- PdNiSi<sub>2</sub> (space group Pmn2<sub>1</sub>), biaxially strained by -2.4% in the (010) plane: PET-OMAD-S (machine-learned potential) energy relative to the unstrained structure 9.956 meV per atom, average in-plane normal stress (+ tensile, − compressive) -5.129 GPa
- In<sub>2</sub>GaAs<sub>3</sub> (space group P3m1), ordered P3m1 structure with 17% unlike-atom pairs: PBE0 (remark: doubtful: the cells may be in different spin or electronic states, so their differences needn't come from the stated change) computed smallest direct gap 0.819 eV
- PbSi<sub>3</sub>CGe<sub>3</sub> (space group R3m), 6 GPa: DFT (r2SCAN) a-axis lattice constant 7.465 Å, lattice parameter c 9.380 Å, ρ<sub>calc</sub> 5.737 g/cm^3, mean nearest-neighbour (NN) spacing 2.154 Å, shortest Si–X distance (X in the first shell) 1.971 Å, largest Si–ligand distance in the first coordination shell 1.971 Å
- ordered Mg0.5Cd0.5S0.25Se0.25Te0.5 (space group Pmm2, no. 25): DFT (PBEsol) computed electronic band gap 1.04 eV
- Cd<sub>2</sub>AsI, 2D slab: DFT (LDA) lowest zone-center optical phonon frequency (negative if imaginary) 33.18 1/cm
- HfZr<sub>3</sub>Se<sub>8</sub> (space group P-43m), 0.5 GPa: DFT (PBEsol) a-axis lattice constant 6.513 Å, ρ<sub>calc</sub> 6.516 g/cm^3, mean nearest-neighbour (NN) spacing 2.654 Å, shortest Hf–X distance (X in the first shell) 2.571 Å, largest Hf–ligand distance in the first coordination shell 2.571 Å, relative volume variation -0.546 %
- Sc<sub>2</sub>GeSb<sub>2</sub>S<sub>7</sub> (space group P-3m1): rev-vdW-DF2 electron effective mass 0.48 mₑ
- CsTlP<sub>2</sub>S<sub>6</sub> (space group Imm2): PBE0@PBE computed electronic band gap 3.52 eV
- GeBi2Sb2Te7 (space group P3m1), +2% biaxial strain in the (0001) plane, other dimensions held: DFT (LDA) (remark: doubtful: the gap is so narrow that the bands may be inverted) electron effective mass 0.11 mₑ
- SiCN2H5BrCl2 (space group Pmm2), at 0.5 GPa: HSE06@PBE computed smallest direct gap 1.789 eV
- Ta<sub>3</sub>NbO<sub>10</sub> (space group Pm), 20 GPa: HSE06@PBE computed smallest direct gap 4.615 eV
- CaZn<sub>2</sub>P<sub>2</sub> (space group P-3m1), biaxially strained by +1.5% in the (11-20) plane: DFT (PBEsol) (remark: doubtful) total (electronic + ionic) dielectric constant 20.2
- GeSi<sub>2</sub>N<sub>4</sub> (space group Pm): PBEsol0 computed electronic band gap 5.74 eV
- NbMoSe<sub>2</sub>S<sub>2</sub> (space group P-6m2): DFT (r2SCAN) computed electronic band gap 0.00 eV
- Ca5V2Bi6 (space group Pbam): DFT (PBE) a-axis lattice constant 7.579 Å, lattice parameter b 23.44 Å, lattice parameter c 4.613 Å
- HfZrNi<sub>2</sub>Sn<sub>2</sub> (space group R3m), ε_[0001] = -2%, uniaxial: DFT (PBE) electron effective mass 0.50 mₑ
- MoSeTe (space group R3m): GW (G₀W₀@PBEsol) computed electronic band gap 0.81 eV
- MnCo<sub>3</sub> (space group P2/m): DFT (PBE) average volume per atom 11.6 Å^3/atom
- MgCd<sub>2</sub>ZnSe<sub>4</sub> (space group Pmmm), 3 GPa: PBEsol+D3(BJ)+U (remark: doubtful) near-Fermi-level density of states (DOS, window half-width ≈ 0.2 eV) 0.112 states/eV per atom
- CsCl-type TiCu: DFT (LDA) net magnetization 0.28 μB/atom
- TaW<sub>3</sub>Si<sub>8</sub> (space group C2/m), ε_[100] = +1%, uniaxial: DFT (PBE) near-Fermi-level density of states (DOS, window half-width ≈ 0.4 eV) 0.216 states/eV per atom, energy relative to the unstrained structure 1.887 meV per atom, uniaxial stress σ (positive in tension) 4.328 GPa
- calcite CaCO<sub>3</sub> (space group R-3c), 2 GPa: DFT (PBEsol) relative volume variation -2.429 %
- SnGe (space group P6<sub>3</sub>mc): SevenNet-l3i5 (machine-learned potential) v<sub>t</sub> (polycrystal) 1.745 km/s, Debye temperature from elastic constants 190.1 K
- W3Zr2Si4 (space group C2/m): MACE-MPA-0 (machine-learned potential) average volume per atom 15.8 Å^3/atom
- NaS (space group P6<sub>3</sub>/mmc), 6 GPa: DFT (PBE) average volume per atom 19.2 Å^3/atom; vs experiment: NaS (R-3m) at ambient pressure: volume 26.23 Å³/atom (diffraction)
- WMo<sub>3</sub>N<sub>4</sub> (space group P3m1), biaxially strained by +0.8% in the (0001) plane: DFT (LDA) a-axis lattice constant 2.841 Å, lattice parameter c 22.44 Å, ρ<sub>calc</sub> 11.17 g/cm^3, mean nearest-neighbour (NN) spacing 2.139 Å, shortest W–X distance (X in the first shell) 2.115 Å, largest W–ligand distance in the first coordination shell 2.185 Å
- Ga<sub>2</sub>PBr (space group P-6m2): rev-vdW-DF2 ρ<sub>calc</sub> 3.478 g/cm^3, mean nearest-neighbour (NN) spacing 2.537 Å, a-axis lattice constant 3.873 Å, lattice parameter c 18.40 Å, mean distance between the gallium site and the 3 closest atoms 2.537 Å
- Nb2C (space group Pnma), +1.6% uniaxial strain along [010]: vdW-DF-cx average volume per atom 14.0 Å^3/atom
- ordered SnS0.5Se0.5Te (space group P3m1, no. 156): PBE+D3(BJ) average volume per atom 27.0 Å^3/atom
- MgZn5Sb4 (space group P-42m): DFT (LDA) (remark: doubtful) near-Fermi-level density of states (DOS, window half-width ≈ 0.2 eV) 0.219 states/eV per atom
- V2WMoS8 (space group P-6m2): RPBE (remark: doubtful: it includes the strain energy of another functional's geometry) E<sub>f</sub> -0.75 eV atom⁻¹
- WCo<sub>2</sub>Al (space group Fm-3m): DFT (PBEsol) average volume per atom 12.4 Å^3/atom